First-principles data

DFT-PBEsol run on MgZnO2 [P-4m2], at 20 GPa finished: volume = 10 Å³/atom
DFT-PBEsol run on ordered Mg0.2Zn0.8O [I4/m, tetragonal] finished: theoretical smallest direct gap = 2.603 eV; vs experiment: Mg0.2Zn0.8O (alloy, Fm-3m): smallest direct gap 4.73 eV (film, abstract says band gap)